{"formula": "GeSb4SnTe8", "sg": "C2/m", "case": "+2% biaxial strain in the (100) plane, other dimensions held", "xc": "DFT-LDA", "calculated band gap [eV]": 0.16}
{"formula": "half-Heusler AuMgSn", "sg": "F-43m", "case": "at 4.5 GPa", "observed": "AuMgSn (F-43m) at ambient pressure: a = 6.41 Å (diffraction)", "xc": "DFT (PBE)", "lattice constant a [Å]": 6.388, "density [g/cm³]": 8.665, "mean distance to the nearest neighbour [Å]": 2.766, "shortest distance from Au to its first shell of neighbours [Å]": 2.766, "longest distance from Au to its first shell of neighbours [Å]": 2.766, "change in volume [%]": -5.538}
{"formula": "GeHf2O6Sn", "case": "two-dimensional crystal, +1% biaxial strain in its plane", "xc": "SevenNet-0 (machine-learned potential)", "energy relative to the unstrained cell [meV/atom]": 1.753, "mean in-plane stress, positive in tension [N/m]": 1.115}
{"formula": "nickel(II) chloride (NiCl2)", "case": "two-dimensional crystal", "xc": "DFT-LDA", "remark": "without LO-TO splitting", "highest zone-center phonon frequency [cm⁻¹]": 275}
{"formula": "CdMg2S4Zn", "sg": "Cm", "xc": "DFT (PBE)", "formation energy [eV per atom]": -1.07}
{"formula": "Pt2SnTe6", "case": "two-dimensional crystal", "xc": "DFT-LDA", "electron affinity [eV]": 4.62}
{"formula": "β-tin(II) telluride", "observed": "volume 31.55 Å³/atom (diffraction)", "xc": "DFT (PBEsol)", "volume [Å³ per atom]": 30.9}
{"formula": "Si2Sn", "sg": "I-4m2", "case": "+0.8% biaxial strain in the (110) plane", "xc": "r2SCAN meta-GGA", "strain normal to the (110) plane [%]": -0.645}
{"formula": "wurtzite GaN", "sg": "P63mc", "observed": "band gap 3.4 eV (wurtzite, optical)", "xc": "r2SCAN meta-GGA", "calculated smallest direct gap [eV]": 2.351}
{"formula": "titania (TiO2)", "sg": "P21/c", "case": "on the lattice of HfO2", "observed": "unstrained TiO2 (anatase, I41/amd): smallest direct gap 3.98 eV (experiment quoted from earlier work)", "xc": "DFT-LDA", "calculated smallest direct gap [eV]": 2.610}
{"formula": "PbSnO2", "case": "sheet", "xc": "DFT (PBE)", "electron affinity [eV]": 2.18}
{"formula": "MgReS4", "sg": "P2/m", "xc": "PET-OMat-S (machine-learned potential)", "bulk modulus [GPa]": 87}
{"formula": "BiCrNi2O6", "sg": "Ama2", "xc": "PBE+U", "lattice constant a [Å]": 5.499, "lattice constant b [Å]": 12.13, "lattice constant c [Å]": 7.890}
{"formula": "Pd3Au", "sg": "Pm-3m", "case": "on the lattice of Ag3Au", "xc": "EAM (force field)", "remark": "without LO-TO splitting", "highest zone-center phonon frequency [cm⁻¹]": 143}
{"formula": "Ga3Nb", "sg": "I4/mmm", "xc": "r2SCAN meta-GGA", "density of states within about 0.2 eV of the Fermi level [states/eV per atom]": 0.133}
{"formula": "perovskite magnesium metagermanate", "case": "-0.5% biaxial strain in the (001) plane", "observed": "unstrained MgGeO3 (phase not stated): refractive index 1.759 (at 589 nm, greatest principal value)", "xc": "DFT (PBEsol)", "lowest optical phonon at the zone centre (negative if imaginary) [cm⁻¹]": -74.12, "mean electronic relative permittivity": 4.001, "long-wavelength refractive index (mean over directions)": 2.000}